DFT results

compound & space group & system & functional & remark & result & lab value \\
\hline
orthorhombic perovskite LuCoO₃ & - & - & r²SCAN+U & - & mean atomic volume 10 Å3/atom & volume 10.01 Å³/atom (diffraction) \\
Ra3BiO3Br3 & Pnma & - & HSE06 & - & calculated VBM–CBM gap 4.9 eV & - \\
Co₇Ge & Im-3m, No. 229 & compare: mixture & RPBE & - & RPBE equilibrium volume 11.66 Å3/atom; ΔE_f (RPBE) 0.041 eV per atom; maximum atomic moment m_max at the RPBE level 1.83 Bohr magnetons & - \\
Cs2TlF5 & C2/m & - & G0W0@r²SCAN (with r²SCAN's spin-orbit coupling added) & - & calculated spin-orbit-corrected G0W0 minimum direct gap 6.44 eV; calculated energy of the minimum direct gap above E_g in G₀W₀ with SO coupling 0.04 eV & - \\
CoZr₂S₄ & Cm, No. 8 & - & r2SCAN & - & density 4.51 g/cm^3; ΔE vs. competing phases 43 meV/atom; cohesion energy 5.48 eV per atom & - \\
YCu₂BS₄ & I-42m, No. 121 & - & PBE & - & density 4.44 g/cm^3; ΔE vs. competing phases 50 meV/atom; cohesion energy 4.54 eV per atom & - \\
Cr(IO3)3 & P63 & - & r²SCAN+rVV10 & the magnetic order is undecided & net magnetization 0.2 μB/atom & - \\
TaTcO4Cl4 & Cmm2 & - & r²SCAN+rVV10 & - & calculated offset of the lowest direct gap above the band gap E_g in a free-standing single layer 0.03 eV; single-layer E_vac − E_VBM (E_vac − E_F for a metal) 8.35 eV; vacuum level difference across the freestanding monolayer 0.00 eV; calculated band gap increase from bulk to freestanding monolayer 0.16 eV; net sheet magnetisation of a free-standing layer 0 μB per nm² & - \\
LiCaC₂N & C2/m, No. 12 & nonmagnetic calculation & r2SCAN & - & density 2.28 g/cm^3; cohesion energy 5.29 eV per atom & - \\
NaCoN & Cmcm, No. 63 & - & r2SCAN & - & maximum local magnetic moment 2.04 Bohr magnetons; μ_0M_s 0.00 T; energy of the lowest non-ferromagnetic order relative to the ferromagnetic state -72 meV per magnetic atom & - \\
GaVO₄ & Fd-3m, No. 227 & - & r2SCAN & - & net magnetization 0.0 μB/atom & - \\
Heusler Ba₂HgSn & - & - & r2SCAN & - & calculated VBM–CBM gap 0.2 eV & - \\
TlTaN₂Br₆ & I-4m2, No. 119 & - & r²SCAN+rVV10 & - & formation enthalpy -0.8 eV per atom & - \\
HfNbSi₄ & Amm2, No. 38 & - & r2SCAN & - & net magnetization 0.0 μB/atom & - \\
ScMnSb & P-62m & double counting: fixed, kelvin: 600 & PBEsol+DMFT at 600 K with a fixed double counting & - & proportion of states on the magnetic ions at the poorer edge of the DMFT band gap, defined as 0 if the gap is absent or set by a broad band 0.0 % & - \\
clinoenstatite (MgSiO₃) & - & - & r²SCAN0 & - & net magnetization 0.0 μB/atom & - \\
Pd₂RhTe₂ & Cmcm, No. 63 & nonmagnetic calculation & r2SCAN & - & density 9.82 g/cm^3; cohesion energy 3.92 eV per atom; total density of states (TDOS) at E_F 0.614 per eV per atom & - \\
TlGaO₂ & Cmce, No. 64 & - & r2SCAN & - & mean atomic volume 18 Å3/atom & - \\
CsBaLuTe₃ & Cmcm, No. 63 & - & PBE & - & formation enthalpy -1.4 eV per atom & - \\
CoPd₂Te₄ & C2/m, No. 12 & - & r2SCAN & - & formation enthalpy -0.2 eV per atom & - \\
BaSn₂ & P-3m1, No. 164 & - & HSE06 & - & calculated VBM–CBM gap 0.0 eV & - \\
Hf2SnC MAX phase & P63/mmc & - & r2SCAN & - & density 11.69 g/cm^3; ΔE vs. competing phases -24 meV/atom; cohesion energy 6.73 eV per atom; total density of states (TDOS) at E_F 0.37 per eV per atom & density 11.8 g/cm³ \\
NbVCl4 & P2/c & - & r²SCAN+U+rVV10 & - & density 3.68 g/cm^3; ΔE vs. competing phases 240 meV/atom & - \\
IrSeI & F-43m, No. 216 & - & r2SCAN & - & formation enthalpy -0.3 eV per atom & - \\